First-principles data

## stishovite (SiO2) (space group P42/mnm)
revPBE results
calculated electronic band gap: 5.00 eV
lab value: optical gap = 8.75 eV (single crystal, 290 K, optical absorption threshold)

## orthorhombic RuTe2, ε_[100] = +1.2%, uniaxial
PBE results
strain energy Es: 1.292 meV atom⁻¹
applied uniaxial stress (σ > 0 for tension): 1.490 GPa

## triclinic ordered MgSn0.25Ge0.25Si0.5N2 (space group P1, no. 1)
PBEsol results
a-axis length: 5.157 angstrom
unit-cell edge length b: 5.473 angstrom
cell length c: 6.637 angstrom
mass density: 4.049 g/cm3
average nearest-neighbor distance: 1.869 angstrom
shortest N nearest-neighbour distance: 1.737 angstrom

## triclinic SrGe2O5 (space group P-1, no. 2)
LAK results
electron effective mass: 0.35 m_0

## Sc3TaO7 (space group C2221), -1% biaxial strain in the (001) plane
PBE results
cell volume per atom: 11.8 A^3/atom

## GeTa2C2Sn (space group P3m1)
PBE results
D(E) averaged from about 0.2 eV below to about 0.2 eV above EF: 0.538 states/eV per atom

## NaCo5O3F5 (space group Cm), +3% uniaxial strain along [010]
PBE results
remark: not the ground state
largest local spin magnetic moment μ_spin: 2.458 μ_B
strain energy Es: 2.020 meV atom⁻¹
applied uniaxial stress (σ > 0 for tension): 1.483 GPa

## monoclinic GeSi3C (space group Cm, no. 8), +2% isotropic strain within the (001) plane
PBEsol results
maximum first-shell Si–neighbour separation r_max: 2.389 angstrom
(001) out-of-plane strain: -1.449 %

## trigonal CdZn2S2Te (space group P3m1, no. 156), -0.5% isotropic strain within the (11-20) plane
PBEsol results
cell volume per atom: 23.7 A^3/atom

## CaB2SnO6 (space group R-3), at 12 GPa
PBEsol results
ε(0): 9.5

## trigonal AgInBr2 (space group P-3m1, no. 164), +3% isotropic strain within the (0001) plane
PBE results
a-axis length: 4.451 angstrom
cell length c: 7.252 angstrom
mass density: 5.104 g/cm3
average nearest-neighbor distance: 3.064 angstrom
shortest Br nearest-neighbour distance: 2.971 angstrom
maximum first-shell Br–neighbour separation r_max: 2.971 angstrom

## orthorhombic ordered PbZr0.5Ti0.5O3 (space group Pmm2, no. 25), ε_[100] = +1.5%, uniaxial
optB86b-vdW results
hole effective mass mh* harmonically averaged over directions: 0.530 m_0

## trigonal ordered Ge0.75Si0.25 (space group P3m1, no. 156)
GW (G0W0@PBEsol) results
calculated electronic band gap: 0.70 eV

## monoclinic Mg5ZnO6 (space group C2/m, no. 12), uniaxially strained by -3.6% along [100], zero transverse strain
PBEsol results
calculated electronic band gap: 3.72 eV

## trigonal Sn6CO (space group P312, no. 149)
MACE-MPA-0 (machine-learned potential) results
remark: doubtful: it relaxed to a cell whose proportions differ from the given one's by over 8%; without LO-TO splitting
highest-frequency Γ mode without LO–TO splitting: 252 1/cm

## rhombohedral ordered Ga0.5Al1.5O3 (space group R-3, no. 148), R-3 chemical order, 12% hetero-pairs
MACE-MPA-0+D3(BJ) (machine-learned potential) results
E_form: -2.96 eV/atom

## Cu2NiPb (space group Fm-3m)
PBEsol results
mass density: 11.45 g/cm3
average nearest-neighbor distance: 2.645 angstrom
a-axis length: 6.109 angstrom
average nearest-neighbor distance at the 8-coordinate Pb site: 2.645 angstrom

## monoclinic Fe3CoB4 (space group Pm, no. 6), ε_[001] = -1%, uniaxial
PBEsol results
cell volume per atom: 7.7 A^3/atom

## rhombohedral Ti3WCo8 (space group R3m, no. 160)
r2SCAN results
calculated electronic band gap: 0.00 eV

## 4H diamond (C) (space group P63/mmc)
PBEsol results
mass density: 3.548 g/cm3
average nearest-neighbor distance: 1.537 angstrom
a-axis length: 2.506 angstrom
cell length c: 8.267 angstrom
average nearest-neighbor distance at the 4-coordinate C site: 1.540 angstrom
lab value: C (phase not stated): density = 3.52 g/cm³ (denser of two forms listed)

## ZrTiGeSi3 (space group C2), -1% biaxial strain in the (001) plane
PBEsol results
D(E) averaged from about 0.2 eV below to about 0.2 eV above EF: 0.356 states/eV per atom

## 2H-AlN, ε_[11-20] = -0.8%, uniaxial
PBEsol results
calculated electronic band gap: 4.17 eV
lab value: unstrained AlN (adamantine, P63mc): band gap = 6.2 eV (300 K)

## tetragonal AuInHf2O6 (space group P4/mmm, no. 123)
SevenNet-l3i5 (machine-learned potential) results
remark: without LO-TO splitting
highest-frequency Γ mode without LO–TO splitting: 714 1/cm

## orthorhombic ordered Hf0.5Zr0.5N (space group Pmmn, no. 59)
PBE results
remark: doubtful
DOS(EF): 0.301 states/eV per atom